Computed values

According to HSE06+D3, H6O2ICl (space group R3m) (ε_biax = -3% in the (0001) plane, all other strains zero) has a calculated direct band gap of 5.682 eV, a strain energy of 4.343 meV atom⁻¹ and a mean in-plane normal stress in the tension-positive convention of -1.377 GPa. At the r2SCAN+rVV10 level, ordered Ga0.625Al0.375As (space group R3m) shows a calculated direct band gap of 1.262 eV. According to GW (G0W0@HSE06), chalcopyrite MgSiN2 (space group I-42d) has a calculated direct band gap of 5.428 eV. When MgSiN2 (Pna21) is measured, the smallest direct gap is 6.35 eV (film, optical transmittance). At the M06-SX level, Ga3B2As5 (space group R3m) shows a calculated direct band gap of 0.964 eV. At the HSE06+D3(BJ) level, ordered Hf0.5Ti0.5S0.25Se1.75 (space group P3m1) ((0001) biaxial strain, ε = +1%) shows a calculated direct band gap of 0.614 eV, a strain energy of 2.123 meV atom⁻¹ and a mean in-plane normal stress in the tension-positive convention of 1.556 GPa. According to DFT-HSE06, SrSnHgO2Cl2 (space group Cm) has a calculated direct band gap of 3.562 eV. At the evGW0@r2SCAN level, Zn2GeSiN4 (space group I-42m) shows a calculated direct band gap of 3.619 eV. According to DFT-HSE06, ordered Mg0.75Hg0.25Te (space group P-43m) has a calculated direct band gap of 1.954 eV. According to WC, BaCu2HfS4 (space group I222) (ε_[100] = -1.2%, uniaxial) has a calculated direct band gap of 1.599 eV. According to DSH, Ca2In4SO7 (space group R3m) has a calculated direct band gap of 3.630 eV. According to rev-vdW-DF2, SrPb2Te3 (space group P-3m1) has a calculated direct band gap of 1.026 eV. According to HISS, Al2Se3 (space group Cc) ((001) biaxial strain, ε = -2%) has a calculated direct band gap of 3.496 eV, a strain energy of 4.593 meV atom⁻¹ and a mean in-plane normal stress in the tension-positive convention of -1.578 GPa. When unstrained Al2Se3 (α, monoclinic, Cc) is measured, the band gap is 3.1 eV. According to DD-r2SCANH, K2PtS2 (space group Cmc21) (at 3 GPa) has a calculated direct band gap of 3.490 eV. According to DFT-r2SCAN, GaAlS2Se (space group Cm) (ε_[010] = +1.2%, uniaxial) has a calculated direct band gap of 2.518 eV. At the HISS level, ZnSnSe3 (space group R-3) shows a calculated direct band gap of 1.574 eV. At the DFT-PBEsol level, Ag2GaScS4 (space group I-4) shows a calculated direct band gap of 1.907 eV.